Calculated properties

| compound | symmetry | system | method | volume [Å³/atom] | observed |
|---|---|---|---|---|---|
| Ca2Al2Se5 (calcium aluminum selenide) | Ima2 | - | LDA | 23.4 | - |
| MgZnO2 (magnesium zinc oxide) | P4/mmm | -1% uniaxial strain along [110] | LDA | 9.2 | - |
| Ga2Se2Te | I41md | +0.5% uniaxial strain along [001] | r²SCAN | 29.3 | unstrained Ga2Se2Te (I41md): volume = 28.26 Å³/atom (diffraction) |
| Mg2HgZn3O6 | P3m1 | - | HSE06 | 12.7 | - |
| Y3InN (yttrium indium nitride) | Pm-3m | +2.25% biaxial strain in the (001) plane | BEEF-vdW | 23.2 | - |
| Ca2Ga3Zn intermetallic | Cm | - | PET-OMAD-S (machine-learned potential) | 20.2 | - |
| LaGeNO2 | Imma | - | PBEsol | 11.5 | - |
| Cu3AuAg8 intermetallic | C2/m | - | PBEsol | 15.4 | - |
| TiSnS3Se | Pm | at 2 GPa | r2SCAN+D3(BJ) | 20.9 | - |
| sodium germyl | P21/m | - | r²SCAN | 13.8 | - |
| SnPbYI7 (tin lead yttrium iodide) | Cm | - | r²SCAN | 42.5 | - |
| Y6Zn2AlIn3 intermetallic | I4mm | - | r²SCAN | 24.7 | - |
| Ti4Ni4In2BiSb | I-4 | - | PBEsol | 17.1 | - |
| V4N3 (vanadium nitride) | I4/mmm | - | PET-MAD-S 1.6 (machine-learned potential) | 9.3 | - |
| ReRh2 intermetallic | Immm | - | r2SCAN+rVV10 | 13.8 | - |
| aluminium orthophosphate | P21 | +2.4% biaxial strain in the (001) plane | PBEsol | 16.4 | unstrained AlPO4 (P3121): volume = 12.86 Å³/atom (diffraction) |